We ran SCAN on ScOs2 (P63/mmc) and found that its spin magnetic moment of Os is 0.00 μ_B.

We ran revTPSS on β-pyrochlore KOs2O6 and found that its spin magnetic moment of Os is 0.00 μ_B.

We ran vdW-DF2 on LaOs2 (P63/mmc) and found that its spin magnetic moment of Os is 0.00 μ_B.

When β-pyrochlore RbOs2O6 is calculated with rVV10, the spin magnetic moment of Os is 0.00 μ_B.

When OsO2 (P42/mnm) is calculated with PBE0, the spin magnetic moment of Os is 0.89 μ_B.

Experiment gives LiCa3OsO6 (R-3c) an ordered moment of 2.2 μB (for Os, neutron powder diffraction). We ran vdW-DF3-opt2 on LiCa3OsO6 (R-3c) and found that its spin magnetic moment of Os is 1.19 μ_B.